{"compound": "wurtzite GaP", "space_group": "No. 186", "experiment": "GaP (wurtzite, P63mc): band gap = 2.13 eV (nanostructure, 4 K)", "method": "HSE06@PBE", "calculated band gap [eV]": 2.2}
{"compound": "AlBGaInSb4", "space_group": "No. 8", "system": "(010) face, slab thickness = 10.7 Å", "method": "LDA", "calculated band gap [eV]": 0.6}
{"compound": "C2SiZr", "space_group": "No. 156", "method": "GLLB-SC", "calculated band gap [eV]": 2.1}
{"compound": "CN2Nb2V", "space_group": "No. 139", "system": "(110) face, slab thickness = 6.5 Å", "method": "r²SCAN", "calculated band gap [eV]": 0.0}
{"compound": "Cu3Au-type Ir3Sc", "system": "(111) face, slab thickness = 4.5 Å", "method": "PBE", "calculated band gap [eV]": 0.0}
{"compound": "baddeleyite-type HfO2", "experiment": "band gap = 5.7 eV (monoclinic)", "method": "HSE06@PBE", "calculated band gap [eV]": 5.9}
{"compound": "CaH2O2", "space_group": "No. 164", "system": "2D sheet, 2L", "method": "PBEsol+D3(BJ)", "calculated band gap [eV]": 3.8}
{"compound": "AlAs2Ga2P", "space_group": "No. 44", "system": "(010) face, slab thickness = 8.0 Å", "method": "HSE06@PBE", "calculated band gap [eV]": 1.8}
{"compound": "C2SiSn", "space_group": "No. 44", "method": "PBE", "calculated band gap [eV]": 0.0}
{"compound": "Hf2ZrS6", "space_group": "C2/m", "system": "sheet, 2 layers", "method": "HSE06@PBE", "calculated band gap [eV]": 2.0}
{"compound": "CoFeMnNi", "space_group": "No. 99", "method": "PBE", "calculated band gap [eV]": 0.0}
{"compound": "SV", "space_group": "No. 62", "method": "PBEsol", "calculated band gap [eV]": 0.0}
{"compound": "HfSe6Sn2", "space_group": "No. 12", "system": "2D sheet, 2L", "method": "PBE+D3(BJ)", "calculated band gap [eV]": 0.3}
{"compound": "L10 CuNi", "system": "(110) face, slab thickness = 8.7 Å", "method": "PBE", "calculated band gap [eV]": 0.0}
{"compound": "GdNaSSe", "space_group": "No. 160", "method": "PBEsol", "calculated band gap [eV]": 1.5}
{"compound": "C", "space_group": "No. 166", "system": "2D sheet, 5L", "experiment": "C (graphene, P6/mmm): band gap = 0.26 eV (film, epitaxial monolayer on SiC, substrate-induced gap)", "method": "r²SCAN", "calculated band gap [eV]": 0.0}
{"compound": "GaInSe2", "space_group": "No. 156", "method": "HSE06@PBE", "calculated band gap [eV]": 1.0}
{"compound": "LaO3Y", "space_group": "No. 11", "system": "(010) face, slab thickness = 3.8 Å", "method": "PBE0@PBE", "calculated band gap [eV]": 5.3}
{"compound": "Ge3Sn", "space_group": "No. 160", "system": "(11-20) face, 6.3 Å thick hydrogen-passivated film", "method": "PBEsol", "calculated band gap [eV]": 1.0}
{"compound": "quartz (O2Si)", "space_group": "No. 154", "system": "(0001) face, slab thickness = 9.1 Å", "experiment": "bulk O2Si (quartz, P3121): band gap = 9.0 eV (approximate)", "method": "PBEsol+D3(BJ)", "calculated band gap [eV]": 3.9}
{"compound": "Sb2SeTe2", "space_group": "No. 160", "system": "2D sheet, 1-layer slab", "experiment": "bulk Sb2SeTe2 (R-3m): band gap = 0.34 eV (296 K, optical transmission)", "method": "r²SCAN+D4", "calculated band gap [eV]": 1.0}
{"compound": "Al2Ga2N3P", "space_group": "No. 42", "system": "(110) face, slab thickness = 4.8 Å", "method": "HSE06@PBE", "calculated band gap [eV]": 1.8}
{"compound": "GeO4Si", "space_group": "No. 14", "system": "(001) face, slab thickness = 7.0 Å", "method": "HSE06@PBE", "calculated band gap [eV]": 4.8}
{"compound": "GeO2", "system": "thin film exposing the (001) face, approximately 7 Å thick", "method": "HSE06@PBE", "calculated band gap [eV]": 2.3}
{"compound": "NiPdSn2Zr2", "space_group": "No. 115", "method": "PBE0", "calculated band gap [eV]": 0.9}
{"compound": "SSeW", "space_group": "No. 160", "system": "2D sheet, 2L", "experiment": "SSeW (R3m): optical gap = 1.77 eV (film, 1 layer, 295 K, micro-photoluminescence peak)", "method": "HSE06@PBE", "calculated band gap [eV]": 1.5}
{"compound": "Rh3Si2", "system": "thin film exposing the (0001) face, roughly 10 Å in thickness, outermost Rh sites occupied by Ni", "method": "PBEsol", "calculated band gap [eV]": 0.0}
{"compound": "Mg4SeTe7Zn4", "space_group": "No. 6", "method": "PBE", "calculated band gap [eV]": 1.1}
{"compound": "Ga4S3Se3", "space_group": "No. 1", "method": "RPBE", "calculated band gap [eV]": 1.3}
{"compound": "chalcopyrite CuGaTe2", "system": "(110) face, slab thickness = 8.6 Å", "experiment": "bulk CuGaTe2 (chalcopyrite, I-42d): band gap = 1.2 eV (300 K)", "method": "HSE06", "calculated band gap [eV]": 1.7}
{"compound": "Y2Sc3InN6", "space_group": "C2/m", "method": "r²SCAN", "calculated band gap [eV]": 1.0}
{"compound": "GaLa3Sc2Te9", "space_group": "No. 157", "method": "r²SCAN", "calculated band gap [eV]": 0.8}